compound, symmetry, case, method, remark, calculated electronic band gap [eV], observed
TlYS2, R-3m, "(11-20) surface, 4.0 Å film", HSE06@PBE, -, 3.37, -
HfSnO4, Cmmm, -, DFT-PBE, -, 1.99, -
In3GaSe4, Pm, -, HSE06+D3(BJ)-ATM, -, 1.06, -
1T-HfSe2, P-3m1, "2D slab, 1 layer", HSE06@PBE, -, 1.31, bulk HfSe2 (P-3m1): band gap 1.13 eV
CsPbI2Br, P4/mmm, -, HSE06@PBE, -, 1.67, -
anti-CdI2-type Ta2C, -, "(10-10) surface plane, 8.0 Å film", DFT-r2SCAN, -, 0.00, "bulk Ta2C (P-3m1): band gap 0 eV (a metal, no gap)"
L12 AgPt3, Pm-3m, -, DFT-r2SCAN, -, 0.00, -
HfNi4P2, P42/mnm, -, DFT-r2SCAN, -, 0.00, -
BiSbTe3, P2/m, -, HSE06@PBE, -, 0.58, -
SnSi4C2Ge3, Cm, "(0 1 0) surface plane, 7.3 Å film", DFT-PBEsol, doubtful: the gap is so narrow that the bands may be crossed or inverted, 0.10, -
GaAl3O6, Cm, -, mBJ, -, 5.49, "GaAl3O6 (alloy, R-3c): band gap 7.88 eV (film, XPS energy-loss onset)"
stishovite (SiO2), P42/mnm, -, PW91, -, 5.08, "optical gap 8.75 eV (single crystal, 290 K, optical absorption threshold)"
MgTiO3, -, "(0001) film, about 9 Å thick", DFT-HSE06, -, 3.62, -
GaAl, Pm, -, DFT-PBEsol, -, 0.00, -
In2SeS, Cm, "2D slab, 2 layers", PBE0@PBE, -, 2.46, -
BaSrTe2, P4/mmm, -, r2SCAN0, -, 3.24, -
chalcopyrite CuGaTe2, I-42d, "(1 1 0) surface plane, 8.5 Å film", WC, -, 0.91, "bulk CuGaTe2 (chalcopyrite, I-42d): band gap 1.18 eV"
Cd2Zn3Se4Te, Imm2, "(1 0 0) surface plane, 6.3 Å film", DFT-PBE, -, 1.47, -
BaSr2Hg3, P-3m1, -, PBEsol+D3(BJ), -, 0.00, -
GaAlN2, R-3m, -, WC, -, 2.31, -
KO3Br, R3m, "(11-20) surface plane, 8.9 Å film", HSEsol, -, 5.67, -
diamond cubic Si, Fd-3m, -, rSCAN, -, 0.78, "band gap 1.12 eV (diamond cubic, 300 K, absorptance spectroscopy with Tauc analysis)"
löllingite (FeAs2), -, "(0 1 0) surface plane, 11.7 Å film", DFT-PBE, doubtful, 0.00, bulk FeAs2 (Pnnm): band gap 0.22 eV
MgPb, Pmma, "(1 0 0) surface plane, 13.3 Å film", DFT-r2SCAN, -, 0.00, -
Si2SeS3, C2, -, DFT-r2SCAN, -, 3.07, -
hexagonal La2O2S, P-3m1, -, PBE0@PBE, -, 5.15, -
rock-salt PbSe, Fm-3m, "(110) surface, 10.8 Å film", DFT-r2SCAN, -, 0.21, "bulk PbSe (rocksalt, Fm-3m): band gap 0.26 eV (direct)"
WMoS4, Cm, -, GLLB-SC, -, 1.27, "WMoS4 (alloy, P63/mmc): band gap 1.4 eV (photoluminescence at ambient conditions)"
GeSi2, Imma, "(010) surface, 17.5 Å film, hydrogen-capped", DFT-PBE, -, 0.72, -
Co2GeSi, P21, -, optB88-vdW, -, 0.00, -
4H-SnS2, P63mc, "sheet, 2 layers", DFT-HSE06, -, 2.35, "bulk SnS2 (4-layer polytype, P63mc): band gap 2.22 eV (optical absorption)"
CuSe2, Pnnm, "(0 1 0) surface plane, 6.1 Å film", DFT-PBE, -, 0.00, "bulk CuSe2 (phase not stated): band gap 0 eV (a metal, no gap)"